First-principles data

Task: estimate the r2SCAN+U+rVV10 result for FeHgCs2Br6 in I4/mmm.
Answer: volume 33.8 Å³ per atom

Q: What does r²SCAN give for Gd2CuS2O14Te2 in P-1?
A: The 24 component of the elastic stiffness tensor in Voigt notation is -0.8 GPa, the 25 component of the elastic stiffness tensor in Voigt notation is -6.0 GPa, the 26 component of the elastic stiffness tensor in Voigt notation is -0.9 GPa, the 34 component of the elastic stiffness tensor in Voigt notation is 0.4 GPa, the 35 component of the elastic stiffness tensor in Voigt notation is -4.6 GPa and the 36 component of the elastic stiffness tensor in Voigt notation is 12.6 GPa.

Q: What does r²SCAN give for Au4Hf in I4/m?
A: The reflectivity for light of wavelength 450 nm is 51 %, the reflectivity for light of wavelength 550 nm is 56 %, the reflectivity for light of wavelength 633 nm is 61 % and the reflectivity for light of wavelength 650 nm is 62 %.

Q: What does r2SCAN+U give for FeSrF5 in P21/c?
A: The separation between the lowest conduction band and the next one of the same spin is 0.00 eV, the mh* is 19 m_0, the valence-band density-of-states effective mass is 19 m_0, the valence-band effective DOS at 300 K is 2.1e+21 per cm³ and the spacing between the uppermost valence band and the next one of like spin is 0.01 eV.

Task: estimate the r²SCAN result for PdYSb in P63mc.
Answer: main component Vzz of the EFG tensor at Sb 6.64 ×10²¹ V/m², electric field gradient asymmetry η at the antimony nucleus 0.00, magnitude of e²qQ/h at the Sb site 87.2 MHz and maximum antimony nuclear quadrupole resonance (NQR) frequency 26.1 MHz

Q: What does r²SCAN give for HfO2 in Pbcn?
A: The main component Vzz of the EFG tensor at Hf is 11.6 ×10²¹ V/m², the electric field gradient asymmetry η at the hafnium nucleus is 0.90, the magnitude of e²qQ/h at the Hf site is 947 MHz, the maximum hafnium nuclear quadrupole resonance (NQR) frequency is 185 MHz, the main component Vzz of the EFG tensor at O is -1.83 ×10²¹ V/m² and the electric field gradient asymmetry η at the oxygen nucleus is 0.26.

Task: estimate the r²SCAN result for CuPd9Zr2 in P4/mmm.
Answer: volume-normalised absorption cross-section of a small spherical particle in water over 400–700 nm 9.7 μm²/μm³ and volume-normalised absorption cross-section of a small spherical particle in water over 700–1350 nm 4.4 μm²/μm³

Q: What does r²SCAN give for Cu4Pd2La3 in C2/m?
A: The L* is 73, the a* is -2, the b* (CIELAB color) is -4 and the chroma in the CIE L*a*b* colour space is 5.

Q: What does r²SCAN give for Ga2Pd3Mg in P-3m1?
A: The nearest-neighbour Pd–Ga distance is 2.58 angstrom and the nearest-neighbour Mg–Pd distance is 2.68 angstrom.

Task: estimate the r²SCAN result for beta-SrNH.
Answer: main component Vzz of the EFG tensor at Sr 4.79 ×10²¹ V/m², electric field gradient asymmetry η at the strontium nucleus 0.13, magnitude of e²qQ/h at the Sr site 35.3 MHz, maximum strontium nuclear quadrupole resonance (NQR) frequency 5.88 MHz, main component Vzz of the EFG tensor at N 6.37 ×10²¹ V/m² and electric field gradient asymmetry η at the nitrogen nucleus 0.00

Task: estimate the r2SCAN+U result for V5P6O22 in P21/c.
Answer: DOS at the Fermi level 0.26 per eV per atom

Task: estimate the r²SCAN result for Ru2Ir3 in P21/m.
Answer: average Bader charge of Ru 0.23 e and average Bader charge of Ir -0.15 e

Q: What does r²SCAN give for Sc2LaS3 in P-3m1?
A: The nearest-neighbour Sc–S distance is 2.59 angstrom and the nearest-neighbour La–S distance is 2.93 angstrom.

Task: estimate the r2SCAN+rVV10 result for CH8N4O4S in P-1.
Answer: bulk modulus B0 22 GPa

Q: What does r2SCAN shifted to the HSE06 gap give for PbBa2 in Pnma?
A: The refractive index along the a axis at 589 nm is 3.16, the RI at 589 nm (along b) is 3.01 and the refractive index n in the crystallographic c direction at λ = 589 nm is 2.88.

Experimentally, NiLiRb5Si2O8 (C2/c) has a volume of 17.51 Å³/atom (diffraction).
Q: What does r2SCAN+U give for NiLiRb5Si2O8 in C2/c?
A: The volume is 17.5 Å³ per atom.

Task: estimate the r²SCAN result for Ni2YbGe in P63/mmc.
Answer: magnitude of e²qQ/h at the Ge site 57.2 MHz and maximum germanium nuclear quadrupole resonance (NQR) frequency 9.54 MHz

Task: estimate the r2SCAN+rVV10 result for C25H24AgN8O3P in P1.
Answer: electron occupation of the 4d subshell per silver atom 9.8, occupied Ag 4d band center relative to the valence band maximum -1.98 eV, electron occupation of the 2p subshell per carbon atom 2.8, occupied C 2p band center relative to the valence band maximum -4.91 eV, electron occupation of the 3p subshell per phosphorus atom 2.8 and occupied P 3p band center relative to the valence band maximum -3.65 eV

Q: What does r²SCAN give for Mn3S4 in P-1?
A: The electron occupation of the 3d subshell per manganese atom is 5.3, the Mn 3d-band center vs. EF (occupied states) is -3.51 eV, the electron occupation of the 3p subshell per sulfur atom is 4.8 and the S 3p-band center vs. EF (occupied states) is -3.65 eV.

Q: What does r2SCAN+rVV10 give for YErO2Br2 in P4mm?
A: The electron effective mass for density of states calculations is 0.61 m_0, the Nc at 300 K is 1.2e+19 per cm³, the energy separation to the next conduction band is 0.36 eV, the mh* is 1.6 m_0, the valence-band density-of-states effective mass is 1.8 m_0 and the valence-band effective DOS at 300 K is 5.8e+19 per cm³.

Task: estimate the r²SCAN result for Ag3Pt2Ba3 in Cmcm.
Answer: average interband ε₂ between 800 and 2500 nm 25

Q: What does r²SCAN give for Al5Fe6Nb in Immm?
A: The relative change in magnetic moment per unit volumetric strain, (dM/M)/(dV/V) is 2.57 and the inverse volume compressibility is 109 GPa.

Task: estimate the r²SCAN result for PdNi4CeH7 in F-43m.
Answer: average Bader charge of Ce 1.67 e, average Bader charge of Ni 0.12 e, average Bader charge of Pd 0.09 e and average Bader charge of H -0.32 e

Q: What does r²SCAN give for Ag2Pd2Sr3Ge4 in Immm?
A: The ρλ product along the least favorable axis is 54.1 ×10⁻¹⁶ Ω m².